First-principles data

Task: estimate the revPBE result for tetravanadium heptoxide (P-1).
Answer: lattice constant a 5.586 Å, lattice constant b 6.854 Å, lattice constant c 7.097 Å, cell angle α 64.24 degrees, cell angle β 70.45 degrees and cell angle γ 75.00 degrees
Experimentally, it has a = 5.504 Å (four-circle X-ray diffraction, on the paper's own axes).

Q: What does DFT-PBE give for hexagonal copper(II) selenide?
A: The lattice constant a is 4.026 Å and the lattice constant c is 17.555 Å.
In experiments on CuSe (P63/mmc), a = 3.94, c = 17.25 Å (klockmannite, approximately B18 type, subcell; superstructure a'=12a).

Q: What does PBE0 give for FeB-type hafnium monosilicide (Pnma)?
A: The lattice constant a is 6.881 Å, the lattice constant b is 3.772 Å and the lattice constant c is 5.226 Å.
Experimentally, it has a = 6.889, b = 3.772, c = 5.223 Å (diffraction, on the paper's own axes).

Q: What does revPBE+D3 give for erbium phosphate (I41/amd)?
A: The lattice constant a is 6.855 Å and the lattice constant c is 6.010 Å.
Experimentally, it has a = 6.863, c = 6.007 Å (zircon).

Q: What does SCAN give for Sn2Rh (I4/mcm)?
A: The lattice constant a is 6.408 Å and the lattice constant c is 5.672 Å.
When Sn2Rh (I4/mcm) is measured, a = 6.4, c = 5.64 Å (C16, above 500 C form).

Q: What does PBE0 give for orthorhombic CaZrO3 (Pnma)?
A: The lattice constant a is 5.756 Å, the lattice constant b is 8.004 Å and the lattice constant c is 5.576 Å.
Experiment gives it a = 4.02 Å (perovskite, on the paper's own axes).

Task: estimate the DFT (LDA) result for potassium hexaboride (Pm-3m).
Answer: lattice constant a 4.161 Å
In experiments on it, a = 4.233 Å (cubic).

Q: What does RPBE give for potassium magnesium carbonate (R-3m)?
A: The lattice constant a is 5.278 Å and the lattice constant c is 18.746 Å.
When it is measured, a = 5.155, c = 17.31 Å (298 K, synchrotron powder XRD).

Q: What does PBE+U give for copper iron sulfide (I-42d)?
A: The lattice constant a is 5.255 Å and the lattice constant c is 11.077 Å.
In the lab, it shows a = 5.25 Å (chalcopyrite).

Q: What does DFT (LDA) give for CuCd(SeO3)2 (P21/c)?
A: The lattice constant a is 7.424 Å, the lattice constant b is 10.184 Å, the lattice constant c is 7.042 Å and the cell angle β is 93.59 degrees.

Q: What does r²SCANh give for calcium fluoride (Fm-3m)?
A: The lattice constant a is 5.433 Å.
In the lab, it shows a = 5.45 Å.

Q: What does HSEsol give for Cr (Im-3m)?
A: The lattice constant a is 3.004 Å.
Experimentally, Cr (Im-3m) has a = 2.884 Å (bcc, 298 K).

Task: estimate the DFT-PBEsol result for AgAsSe2 (R-3m).
Answer: lattice constant a 3.868 Å and lattice constant c 19.052 Å
Measurements on it find a = 3.915, c = 20.376 Å (diffraction).

Q: What does DFT-r2SCAN give for cementite (iron carbide)?
A: The lattice constant a is 5.173 Å, the lattice constant b is 6.515 Å and the lattice constant c is 4.560 Å.
In the lab, it shows a = 5.085, b = 6.737, c = 4.514 Å (40 K, diffraction, on the paper's own axes).

Q: What does BLYP give for Ca2Mg5Si8O22(OH)2 (C2/m)?
A: The lattice constant a is 10.095 Å, the lattice constant b is 18.354 Å, the lattice constant c is 5.383 Å and the cell angle β is 103.97 degrees.

Q: What does AM05 give for Cs4GeP4Se12 (Pca21) (remark: it relaxed far from the starting structure)?
A: The lattice constant a is 15.416 Å, the lattice constant b is 7.668 Å and the lattice constant c is 25.217 Å.
Measurements on it find a = 14.327, b = 7.62, c = 24.63 Å (293 K, diffraction, on the paper's own axes).

Task: estimate the vdW-DF3-opt2 result for beryllium aluminum silicate (P6/mcc).
Answer: lattice constant a 9.269 Å and lattice constant c 9.247 Å
In the lab, it shows a = 9.212, c = 9.236 Å (beryl).

Task: estimate the HSE06+D3 result for TaTlS3 (Pnma).
Answer: lattice constant a 9.042 Å, lattice constant b 3.467 Å and lattice constant c 14.021 Å
When it is measured, a = 9.228, b = 3.503, c = 14.209 Å (diffraction, on the paper's own axes).

Task: estimate the optB86b-vdW result for HfAu (P4/nmm).
Answer: lattice constant a 3.481 Å and lattice constant c 6.311 Å
Measurements on HfAu (P4/nmm) find a = 3.46 Å (TiCu type (B11)).

Task: estimate the r²SCAN+rVV10 result for hcp Gd (P63/mmc).
Answer: lattice constant a 3.616 Å and lattice constant c 5.864 Å
In the lab, it shows a = 3.634, c = 5.781 Å (α, hP2, 298 K).

Task: estimate the r²SCAN+D4 result for KAsSe2 (Cc).
Answer: lattice constant a 7.766 Å, lattice constant b 10.553 Å, lattice constant c 12.707 Å and cell angle β 108.53 degrees

Q: What does DFT-PBE give for AgTi2 (I4/mmm)?
A: The lattice constant a is 2.943 Å and the lattice constant c is 12.038 Å.
Measurements on it find a = 2.95 Å (MoSi2 type (C11b)).

Task: estimate the r²SCANh result for α-tungsten hexachloride.
Answer: lattice constant a 6.272 Å and lattice constant c 17.196 Å
Experiment gives it a = 6.088, c = 16.68 Å (α).

Task: estimate the DFT-r2SCAN result for K2S (Fm-3m).
Answer: lattice constant a 7.401 Å
In experiments on K2S (Fm-3m), a = 7.406 Å (anti-fluorite, 298 K).

Task: estimate the DFT-PBE result for Pb7O7BBr3 (C2/c) (remark: it relaxed far from the starting structure).
Answer: lattice constant a 16.920 Å, lattice constant b 9.055 Å and lattice constant c 22.032 Å

Task: estimate the DFT-r2SCAN result for filled skutterudite Fe4LaSb12.
Answer: lattice constant a 9.173 Å
As measured, it has a = 9.148 Å (polycrystal, powder X-ray diffraction).

Task: estimate the PBE+D3 result for orthorhombic lanthanum rhodate.
Answer: lattice constant a 5.809 Å, lattice constant b 7.883 Å and lattice constant c 5.472 Å
Experiment gives LaRhO3 (Pnma) a = 5.7, b = 7.897, c = 5.524 Å (294 K, diffraction, on the paper's own axes).

Task: estimate the DFT-r2SCAN result for C15 ZrCo2 (Fd-3m).
Answer: lattice constant a 6.951 Å
As measured, it has a = 6.954 Å (MgCu2 type (C15), X-ray diffraction).

Task: estimate the DFT-PBE result for InBa3S4Cl (I4/mcm).
Answer: lattice constant a 8.445 Å and lattice constant c 14.551 Å
In the lab, it shows a = 8.361, c = 14.381 Å (296 K, diffraction).

Q: What does r²SCAN+D3 give for InSb2S4Cl (C2/m)?
A: The lattice constant a is 19.905 Å, the lattice constant b is 3.847 Å, the lattice constant c is 11.531 Å and the cell angle β is 118.26 degrees.
In experiments on it, a = 19.877, b = 3.852, c = 11.484 Å (293 K, X-ray diffraction, on the paper's own axes).

Q: What does r²SCANh give for EuK2SiSe5 (P21/c)?
A: The lattice constant a is 11.713 Å, the lattice constant b is 9.903 Å, the lattice constant c is 8.938 Å and the cell angle β is 91.62 degrees.

Task: estimate the vdW-DF-cx result for antimony pentoxide (C2/c).
Answer: lattice constant a 12.743 Å, lattice constant b 4.836 Å, lattice constant c 5.467 Å and cell angle β 103.77 degrees
In experiments on it, a = 12.65, b = 4.78, c = 5.42 Å (powder, X-ray diffraction, on the paper's own axes).